At the DFT (PBEsol) level, Cu2ZrP2 in P-3m1 (remark: without LO-TO splitting) shows a highest zone-center phonon of 352 cm⁻¹.
At the DFT (PBEsol) level, Ta4InGeN2 in P-6m2 (remark: without LO-TO splitting) shows a highest zone-center phonon of 562 cm⁻¹.
At the r2SCAN meta-GGA level, Hf4ZrN4 in I4/m (remark: without LO-TO splitting) shows a highest zone-center phonon of 532 cm⁻¹.
According to r2SCAN meta-GGA, Ca2Rh3Ni in R-3m (-1% axial strain in the [1-100] direction) (remark: without LO-TO splitting) has a highest zone-center phonon of 260 cm⁻¹.
According to vdW-DF3-opt1, Sb2Se2Te in R-3m (remark: without LO-TO splitting) has a highest zone-center phonon of 186 cm⁻¹.
According to r2SCAN+rVV10, OsTlOCl4 in C2/m (remark: without LO-TO splitting) has a highest zone-center phonon of 781 cm⁻¹.
According to HSE06 hybrid DFT, ceria (CeO2) in Fm-3m (remark: without LO-TO splitting) has a highest zone-center phonon of 452 cm⁻¹. Experiment gives CeO2 (Fm-3m) a highest zone-centre phonon of 462 cm⁻¹ (cubic fluorite, powder, Raman spectroscopy).
According to r2SCAN meta-GGA, ordered Ga0.6Al0.4As0.8Sb0.2 in R3m (remark: without LO-TO splitting) has a highest zone-center phonon of 372 cm⁻¹.
At the PET-OMat-S (machine-learned potential) level, ZnPtAs in F-43m (lattice fixed to that of MgPtAs) (remark: without LO-TO splitting) shows a highest zone-center phonon of 131 cm⁻¹.
According to DFT (PBEsol), Pb2Si in Imma (remark: without LO-TO splitting) has a highest zone-center phonon of 486 cm⁻¹.
According to r2SCAN+D3(BJ), AgAuS2 in C2/m (-1% axial strain in the [100] direction) (remark: without LO-TO splitting) has a highest zone-center phonon of 326 cm⁻¹.
At the DFT (PBEsol) level, WPd3 in I4/mmm (at 10 GPa) (remark: without LO-TO splitting) shows a highest zone-center phonon of 247 cm⁻¹.
At the DFT (PBEsol) level, ZrSnO4 in I-4m2 (remark: without LO-TO splitting) shows a highest zone-center phonon of 694 cm⁻¹.
At the DFT (PBEsol) level, ordered Mg0.25Zn0.75Se0.5Te0.5 in P3m1 (at 2 GPa) (remark: without LO-TO splitting) shows a highest zone-center phonon of 321 cm⁻¹.
At the DFT (PBEsol) level, Pt5In in P-62m ((0001) biaxial strain, ε = -1.6%) (remark: without LO-TO splitting) shows a highest zone-center phonon of 188 cm⁻¹.
According to HSE06 hybrid DFT, Rb4PbP2 in R-3m (remark: without LO-TO splitting) has a highest zone-center phonon of 208 cm⁻¹.
At the DFT (PBEsol) level, La2CoSn in R3m (remark: without LO-TO splitting) shows a highest zone-center phonon of 191 cm⁻¹.
At the r2SCAN meta-GGA level, ordered LiMgIn0.5Ga0.5O3 in C2 (remark: without LO-TO splitting) shows a highest zone-center phonon of 618 cm⁻¹.
According to r2SCAN meta-GGA, ordered Zn0.25Mg0.75Se0.25Te0.75 in Pmm2 (remark: without LO-TO splitting) has a highest zone-center phonon of 285 cm⁻¹.
At the HSE06 hybrid DFT level, BaCuSn3 in I4mm ((100) biaxial strain, ε = +1%) (remark: without LO-TO splitting) shows a highest zone-center phonon of 164 cm⁻¹.
At the DFT (PBEsol) level, ordered Ba0.5Sr0.5Pb2Te3 in C2/m (remark: without LO-TO splitting) shows a highest zone-center phonon of 147 cm⁻¹.
According to HSE06 hybrid DFT, LaInAl3 in I4mm (remark: without LO-TO splitting) has a highest zone-center phonon of 334 cm⁻¹.
According to DFT (PBEsol), ZnPbHg2SeTe3 in Pmm2 (remark: without LO-TO splitting) has a highest zone-center phonon of 199 cm⁻¹.
According to HSE06 hybrid DFT, Heusler MnFe2Si (-1.5% axial strain in the [001] direction) (remark: doubtful; without LO-TO splitting) has a highest zone-center phonon of 284 cm⁻¹.
At the HSE06 hybrid DFT level, Lu2OSeF2 in R-3m (remark: without LO-TO splitting) shows a highest zone-center phonon of 547 cm⁻¹.
According to DFT (PBEsol), ordered Mg0.5Hg0.5Se0.75Te0.25 in R3m ((11-20) biaxial strain, ε = +2%) (remark: without LO-TO splitting) has a highest zone-center phonon of 292 cm⁻¹.
At the DFT (PBEsol) level, NbNi2 in Fd-3m (remark: without LO-TO splitting) shows a highest zone-center phonon of 397 cm⁻¹.
At the rev-vdW-DF2 level, ε-indium monoselenide (remark: without LO-TO splitting) shows a highest zone-center phonon of 218 cm⁻¹. As measured, it has a highest zone-centre phonon of 226 cm⁻¹ (Raman scattering).
According to rVV10, Au2N2C2SO in Pm (lattice fixed to that of Ag2N2C2SO) (remark: without LO-TO splitting) has a highest zone-center phonon of 2149 cm⁻¹.
At the MACE-MPA-0 (machine-learned potential) level, HfTiNbGe in P4mm (remark: without LO-TO splitting) shows a highest zone-center phonon of 235 cm⁻¹.
At the DFT (PBEsol) level, NbAuAl2 in P4/mmm ((100) biaxial strain, ε = -1%) (remark: without LO-TO splitting) shows a highest zone-center phonon of 340 cm⁻¹.
According to r2SCAN meta-GGA, Al3P2Sb in I-4m2 (remark: without LO-TO splitting) has a highest zone-center phonon of 422 cm⁻¹.